{"compound": "trigonal NbTaSr₄O₉", "space_group": "P3c1", "method": "r2SCAN", "heat of formation [eV atom⁻¹]": -3.23}
{"compound": "rhombohedral Bi₃Se₄", "space_group": "R3̄m", "method": "LDA", "remark": "doubtful: it includes the strain energy of another functional's geometry", "heat of formation [eV atom⁻¹]": -0.24, "experimental value": "formation enthalpy -204.5 kJ/mol, or -0.3028 eV/atom (powder, 298 K, EMF of concentration cells)"}
{"compound": "orthorhombic In₂Rh", "space_group": "Fddd", "method": "N12", "remark": "doubtful: it includes the strain energy of another functional's geometry", "heat of formation [eV atom⁻¹]": -0.39}
{"compound": "orthorhombic Fe₅Ge", "space_group": "Cmmm", "method": "PBEsol", "remark": "doubtful: it relaxed to a cell whose proportions differ from the given one's by over 8%", "heat of formation [eV atom⁻¹]": -0.07}
{"compound": "C54 Al₂Ru", "method": "vdW-DF2", "heat of formation [eV atom⁻¹]": -0.71}
{"compound": "tetragonal Ag₃V", "space_group": "I4/mmm", "method": "HSE06", "remark": "not the ground state; doubtful: it includes the strain energy of another functional's geometry", "heat of formation [eV atom⁻¹]": 0.14}
{"compound": "rhombohedral Hf₅C₄O", "space_group": "R3̄m", "method": "HSE06", "heat of formation [eV atom⁻¹]": -1.37}
{"compound": "trigonal V₄WC₅", "space_group": "P3m1", "method": "rMS-RPBEl", "heat of formation [eV atom⁻¹]": 0.04}
{"compound": "tetragonal CoFe₆Ge", "space_group": "P4/mmm", "method": "PET-OMat-S (machine-learned potential)", "heat of formation [eV atom⁻¹]": -0.05}
{"compound": "HgMg2SeTe2", "space_group": "C222", "method": "PBEsol", "heat of formation [eV atom⁻¹]": -0.62}
{"compound": "monoclinic In₄AgCo₂Ti₄", "space_group": "P2/m", "method": "SevenNet-l3i5 (machine-learned potential)", "heat of formation [eV atom⁻¹]": -0.31}
{"compound": "rhombohedral SnC₁₄Si", "space_group": "R3m", "method": "r2SCAN", "heat of formation [eV atom⁻¹]": 0.63}
{"compound": "cubic HfTlAg₃S₄", "space_group": "P4̄3m", "method": "BLYP", "heat of formation [eV atom⁻¹]": -0.75}
{"compound": "Ag2CuPS4", "space_group": "Aem2", "method": "HSE06", "heat of formation [eV atom⁻¹]": -0.31}
{"compound": "orthorhombic AgYBaSe₃", "space_group": "Cmcm", "method": "PBEsol", "heat of formation [eV atom⁻¹]": -1.57}
{"compound": "orthorhombic Ni₄Ru₅Nb₃", "space_group": "Pmmm", "method": "r2SCAN", "heat of formation [eV atom⁻¹]": -0.23}